WMo₂Se₆ (P6̄m2, No. 187), -3% biaxial strain in the (0001) plane by GFN1-xTB (tight binding) (remark: doubtful: it relaxed to a cell whose proportions differ from the given one's by over 8%) => mean atomic volume 19.1 Å^3/atom
Mg₂Al₂S₃Te₂ (P3̄m1, No. 164) by BEEF-vdW => mean atomic volume 25.3 Å^3/atom
double perovskite Ba₂MgUO₆ by CHGNet 0.3.0 (machine-learned potential) => mean atomic volume 15.2 Å^3/atom
pyrite-type PtO₂, +1.2% biaxial strain in the (111) plane by mBEEF => mean atomic volume 10.0 Å^3/atom
TiAl₂ (Pmmn, No. 59), -1.5% biaxial strain in the (001) plane by DFT-PBEsol => mean atomic volume 15.9 Å^3/atom [measured: unstrained TiAl2 (Cmmm): volume 16.09 Å³/atom (diffraction)]
WNb₂S₆ (P6̄m2, No. 187), at 2 GPa by r²SCAN+D3(BJ) => mean atomic volume 18.5 Å^3/atom
ScVCu₄Ga₂ (P4/mmm, No. 123) by DFT-PBEsol (remark: not the ground state) => mean atomic volume 13.8 Å^3/atom
SrCuSn (P63/mmc) by vdW-DF3-opt1 => mean atomic volume 26.1 Å^3/atom
Hf₂TiSe₆ (C2/m, No. 12), +0.5% uniaxial strain along [010] by rev-vdW-DF2 => mean atomic volume 23.8 Å^3/atom
Sr2AgZn2Sb3 (P63/mmc), at 0.5 GPa by DFT-PBEsol => mean atomic volume 26.8 Å^3/atom
Fe4AlSi3 (P4/mmm), -1.6% biaxial strain in the (100) plane by MACE-MPA-0 (machine-learned potential) => mean atomic volume 10.2 Å^3/atom
Ba3Co (Cmmm) by r²SCAN+rVV10 => mean atomic volume 45.4 Å^3/atom
Ti₂AuAg (I4/mmm, No. 139) by DFT (r2SCAN) => mean atomic volume 16.7 Å^3/atom
Cu₂CdSiTe₃S (Pc, No. 7) by PET-MAD-S 1.6+D3(BJ) (machine-learned potential) => mean atomic volume 25.1 Å^3/atom
Re₂Sn₂S₇Se (P3m1, No. 156) by rVV10 => mean atomic volume 21.4 Å^3/atom
Co₂MgSi (Fm3̄m, No. 225) by vdW-DF => mean atomic volume 12.1 Å^3/atom
C4H8N3O4P (P1) by rVV10 => mean atomic volume 9.5 Å^3/atom [measured: volume 9.61 Å³/atom (293 K, diffraction)]
Pb₄Sn₂Se₅Te (P3m1, No. 156), at 8 GPa by optB88-vdW => mean atomic volume 27.0 Å^3/atom
C₈H₅ClN₄ (P1̄, No. 2), at 1.5 GPa by HSE06+D3(BJ) => mean atomic volume 10.1 Å^3/atom [measured: C8H5ClN4 (P-1) at ambient pressure: volume 11.48 Å³/atom (187 K, diffraction)]
C₃H₃BrN₂O₃ (P2₁/m, No. 11), +0.5% biaxial strain in the (001) plane by r²SCAN+D3(BJ) => mean atomic volume 11.8 Å^3/atom
Rb2CdGeSe4 (I-4), I-4 order with 100% unlike pairs by DFT-PBEsol => mean atomic volume 31.5 Å^3/atom
Rb₂NaTa₃O₉ (P3̄m1, No. 164) by SevenNet-0 (machine-learned potential) => mean atomic volume 13.2 Å^3/atom
ZrWGe (P4/nmm, No. 129) by DFT-PBEsol => mean atomic volume 17.4 Å^3/atom
Ga₃BP₄ (Amm2, No. 38) by SCAN+rVV10 => mean atomic volume 17.8 Å^3/atom